Computed values

1. InPt₂Fe (space group P4/mmm): DFT (PBE) volume 16.0 Å³/atom
2. TiZrPb₂O₆ (space group P4/mmm), under 7.5 GPa: DFT (PBEsol) (remark: doubtful) mean electron mass 0.72 m_e
3. CeSrO₃ (space group P3m1): DFT (PBE) static permittivity 28.1
4. ordered Sc₀.₅Ga₀.₅N (space group P6̄m2), cell parameters taken from ScAlN₂: SCAN theoretical band gap 1.02 eV
5. Sn₂SO, 2D sheet, +1% equibiaxial in-plane strain: DFT (PBE) theoretical smallest direct gap 1.686 eV
6. ScAlO₃ (space group C2/m): DFT (PBEsol) volume 11.2 Å³/atom; vs experimental value: ScAlO3 (Pnma): volume = 9.30 Å³/atom (293 K, diffraction)
7. Sb₂O₂ClBr, 2D sheet, in-plane uniaxial ε = +1.2%, ⊥ shortest lattice translation: DFT-LDA hole mass (harmonic mean over directions) 0.631 m_e
8. MnTiSr₂O₆ (space group P4/mmm), (001) plane strained biaxially by +1.6%, remaining dimensions unchanged: DFT (PBEsol) (remark: not the ground state; doubtful) density of states within about 0.2 eV of the Fermi level 0.108 states/eV per atom, spin polarisation near the Fermi level 92.97 %
9. Mo₇TaN₈ (space group P3m1): MACE-MPA-0 (machine-learned potential) energy of formation -0.45 eV/atom
10. AlInGa6P2As6 (space group Cm), +2.25% shear strain between [100] and [010]: DFT-LDA energy relative to the unstrained cell 1.653 meV/atom, shear stress 1.062 GPa
11. Fe₂MoB₄ (space group Immm), +0.75% isotropic strain within the (100) plane: DFT (PBE) lattice constant a 2.967 Å, lattice constant b 3.116 Å, lattice constant c 12.69 Å, density 7.105 g/cm³, mean distance to the nearest neighbour 1.949 Å, shortest distance from Fe to its first shell of neighbours 2.077 Å; vs experimental value: Fe2MoB4 (Immm): a = 2.984, b = 3.128, c = 12.7 Å (diffraction, on the paper's own axes)
12. SnPb₂I₆ (space group P3̄m1): HSE06@PBE theoretical band gap 2.52 eV
13. rock salt LiH, (001) plane strained biaxially by +2%, remaining dimensions unchanged: HSE06@PBE theoretical band gap 3.79 eV
14. AlTlZnO₄ (space group R3m): DFT (PBE) lattice constant a 3.359 Å, lattice constant c 26.22 Å, density 7.016 g/cm³, mean distance to the nearest neighbour 1.979 Å
15. ZrSi3O8 (space group P3), +1.6% uniaxial strain along [0001], other dimensions held: r2SCAN meta-GGA mean distance to the nearest neighbour 1.645 Å, shortest distance from O to its first shell of neighbours 1.610 Å, longest distance from O to its first shell of neighbours 1.623 Å
16. coesite (SiO2) (space group C2/c), -4.5% biaxial strain in the (001) plane: MACE-MPA-0 (machine-learned potential) energy relative to the unstrained cell 33.91 meV/atom, mean in-plane stress, positive in tension -10.77 GPa